Computed values

crystal  symmetry  system  expt.  theory  remark  result
Zr₂CsBr₉  P2/c, #13  -  -  G0W0@r2SCAN  -  minimum direct G0W0 band gap (r2SCAN starting point) 4.94 eV; minimum direct gap minus fundamental gap from G0W0 on top of r2SCAN 0.09 eV
BaK₄I₆  Cmcm, #63  -  -  r2SCAN+rVV10  -  bulk modulus 14 GPa
Al₆WGe  Pm3̄, #200  -  -  r2SCAN  -  bulk modulus 125 GPa
hexagonal rhodium monoboride (101̄2)  -  -  -  RPBE  -  hydrogen adsorption energy calculated with the RPBE functional -0.36 eV; energy of adsorption of OH (GGA-RPBE) -0.82 eV; ΔE_H* − ΔE_OH* from RPBE 0.46 eV
Pd₇MnGe₂  I4/mmm, #139  -  -  r2SCAN  -  magnetization M 0.00 μB/atom
NaCd  Fd-3m  (100) surface  -  r2SCAN  -  surface formation energy 0.45 J m⁻²
Zn₂CaP₂  P3̄m1, #164  -  -  DD-r2SCANH with spin-orbit coupling  -  calculated electronic band gap 1.60 eV
GaNi₂Ba₂  P3̄m1, #164  -  -  r2SCAN+rVV10  -  density 5.42 g/cc; formation energy ΔEcp relative to the most competing phases 0 meV per atom; cohesion energy 3.70 eV per atom; total DOS at the Fermi energy 0.68 per eV per atom
AuPt₂  P3̄m1, #164  carbon interstitial defect  -  r2SCAN  -  C binding energy (one added atom) -1.09 eV; ΔV on adding one C atom 11.8 Å3; M_tot(host cell + one C atom) − M_tot(host cell) 0.00 Bohr magnetons
Sc₄GeSe₃  I4/mmm, #139  -  -  r2SCAN  -  elastic shear modulus 56 GPa; Young's modulus of elasticity 138 GPa
double perovskite barium magnesium tungstate  Fm3̄m, #225  -  -  r2SCAN  -  magnetization M 0.00 μB/atom
BiSb₃Te₆  R3̄m, #166  -  BiSb3Te6 (alloy, R-3m): band gap 0.17 eV (FTIR absorption edge)  evGW0 from r2SCAN  -  minimum vertical QP gap in eigenvalue-only self-consistent GW with fixed W (evGW0) 0.58 eV
In₄Pd₁₇Se₄  I4/m, #87  -  -  r2SCAN  -  V/N 16.8 Å^3/atom
kotulskite (PdTe)  P63/mmc  (20-21) surface  -  r2SCAN  -  surface formation energy 0.48 J m⁻²
GaY₂Te  P6₃/mmc, #194  -  -  PBEsol  -  magnetization M 0.00 μB/atom
Mn6Co5Ga  P3m1  (11-20) surface, slab: large  -  RPBE  -  chlorine adsorption energy calculated with the RPBE functional -1.552 eV
Bi₄As₂S₃  P3̄m1, #164  -  -  r2SCAN+rVV10  -  formation energy per atom -0.23 eV per atom
wurtz-stannite Ag2HgGeS4  Pmn21  -  -  HSE06  -  calculated electronic band gap 1.32 eV
ScVGe  I4/mmm  (001) surface  -  r2SCAN  -  work function 2.87 eV
Cd₂MgSe₂S  Cmc2₁, #36  -  -  r2SCAN+rVV10  -  elastic shear modulus 16 GPa; Young's modulus of elasticity 43 GPa
Ba2GeSb2  P21/c  (110) surface  -  r2SCAN+rVV10  -  surface formation energy 0.58 J m⁻²
ZnHgS₂  R3m, #160  -  -  DD-r2SCANH with spin-orbit coupling  -  offset of the lowest direct gap above the band gap computed with DD-r²SCANH 0.00 eV
Cu₂NdSi₂  I4/mmm, #139  -  -  r2SCAN  -  formation energy per atom -0.63 eV per atom
Ir₂YSi (101̄3)  P6₃/mmc, #194  -  -  r2SCAN+rVV10  -  surface formation energy 2.17 J m⁻²
CdMg₅O₆  C2/m, #12  -  -  HSE06  -  calculated electronic band gap 4.59 eV
Bi₃YO₆  P1, #1  no spin  -  r2SCAN  -  density 7.76 g/cc; cohesion energy 4.67 eV per atom
Bi₂GeTe₄  R3̄m, #166  aluminum on the germanium site  -  the study of a defect in HSE06 (with r2SCAN+rVV10's lattice and size correction)  -  EC − ED (HSE06) 0.19 eV; HSE06 acceptor ionisation energy of the defect, measured from the top of the valence band 0.80 eV; deepest defect energy level above the VBM or below the CBM, whichever is closer (DFT-HSE06) 0.19 eV
niobium tetrafluoride (NbF₄)  I4/mmm, #139  -  -  r2SCAN  -  formation energy per atom -3.23 eV per atom
IrSc₂O₆  P321, #150  -  -  r2SCAN  -  density 5.97 g/cc; formation energy ΔEcp relative to the most competing phases 25 meV per atom; cohesion energy 6.02 eV per atom
FeSiAsO₆  P3̄1c, #163  -  -  HSE06 (on a learned potential's structures, which DFT didn't relax again where its forces were small, with any size correction from that potential's own relaxations, and in HSE06's lattice)  -  O vacancy migration barrier along the lowest-energy path (HSE06) 1.63 eV
Ta₅Ge  Cmmm, #65  -  -  r2SCAN  -  V/N 17.5 Å^3/atom
defect chalcopyrite zinc gallium telluride  I4̄, #82  -  -  derived from a search for surface states (r2SCAN)  may differ on a face or cut of like energy  fraction of the bulk semilocal band gap retained at the surface 74 %